Computed values

CuK2Br3 in #62
functional: r²SCAN
computed largest energy gap near the Fermi level: 2.389 eV
computed energy gap between occupied and unoccupied states: 2.389 eV

AgAlO2 in Pna21, Ca substituting for Ag, 1 in 8
functional: r2SCAN+rVV10
computed largest energy gap near the Fermi level: 1.261 eV
computed energy gap between occupied and unoccupied states: 0.000 eV
measured: undoped AgAlO2 (Pna21): band gap 2.83 eV

Ga2MgGeN4 in #121, S replacing N, dopant: S, 12.5%
functional: r²SCAN
remark: doubtful: the cells may differ in a second way, such as a distortion that only some of them made, so their differences needn't come from the stated change
computed largest energy gap near the Fermi level: 1.815 eV

In7Te10 in #155
functional: B3LYP
computed largest energy gap near the Fermi level: 1.882 eV
computed energy gap between occupied and unoccupied states: 1.882 eV

AlGa3N4 in #42, Sn replacing Al, site fraction 1/4
functional: r²SCAN
computed largest energy gap near the Fermi level: 2.205 eV
computed energy gap between occupied and unoccupied states: 0.000 eV
measured: AlGa3N4 (alloy, P63mc): band gap 3.95 eV (film, 106 nm, 300 K, spectroscopic ellipsometry)

Cu2CrSe4 in I-42m, neutral Cu vacancy, 35-atom cell
functional: HSE
computed largest energy gap near the Fermi level: 0.776 eV
computed energy gap between occupied and unoccupied states: 0.000 eV

Zn2HgCdS4 in #111, neutral antisite Hg on the Zn sublattice, 32-atom host supercell
functional: HSE
computed largest energy gap near the Fermi level: 1.876 eV
computed energy gap between occupied and unoccupied states: 1.876 eV

SnBi2SrO6 in #146, neutral missing Bi atom (site 1 of 2), 30-atom host supercell
functional: rSCAN
computed largest energy gap near the Fermi level: 1.682 eV
computed energy gap between occupied and unoccupied states: 0.000 eV

AlCrZnS4 in #74, neutral antisite Cr on the Al sublattice, 28-atom host supercell
functional: vdW-DF-cx
computed largest energy gap near the Fermi level: 0.537 eV
computed energy gap between occupied and unoccupied states: 0.537 eV

tetragonal TiSrO3
functional: r2SCANh
computed largest energy gap near the Fermi level: 3.136 eV
computed energy gap between occupied and unoccupied states: 3.136 eV
measured: band gap 3.22 eV (perovskite, single crystal, 8 K, photoluminescence)

BeZnGe2N4 in I-4, Sn substituting for Ge (site 2 of 2), 1 in 10
functional: DD-r2SCANH
computed largest energy gap near the Fermi level: 4.090 eV
computed energy gap between occupied and unoccupied states: 4.090 eV

α-Li3N, C replacing N, site fraction 1/8
functional: HSE
computed largest energy gap near the Fermi level: 0.736 eV
computed energy gap between occupied and unoccupied states: 0.000 eV
net μ_spin per cell: 1 Bohr magnetons
maximum spin magnetic moment on a single atom: 0.462 Bohr magnetons
measured: undoped Li3N (P6/mmm): band gap 2.2 eV (300 K)

Rb2Li2ThO4 in C2/m, F substituting for O (4-fold site), 1 in 16
functional: r²SCAN
computed largest energy gap near the Fermi level: 3.619 eV
computed energy gap between occupied and unoccupied states: 0.000 eV

AlIn4P2As3 in #44, neutral antisite As on the In sublattice (site 3 of 4), 30-atom host supercell
functional: r²SCAN
computed largest energy gap near the Fermi level: 0.590 eV
computed energy gap between occupied and unoccupied states: 0.590 eV

PtInAgO4 in #74, Pb replacing In, site fraction 1/4
functional: HSE
computed largest energy gap near the Fermi level: 0.339 eV
computed energy gap between occupied and unoccupied states: 0.339 eV
maximum spin magnetic moment on a single atom: 0.172 Bohr magnetons

H2ZnSO5 in #15, neutral missing Zn atom, 36-atom host supercell
functional: N12-SX
computed largest energy gap near the Fermi level: 5.993 eV
computed energy gap between occupied and unoccupied states: 0.000 eV
net μ_spin per cell: 2 Bohr magnetons
maximum spin magnetic moment on a single atom: 0.335 Bohr magnetons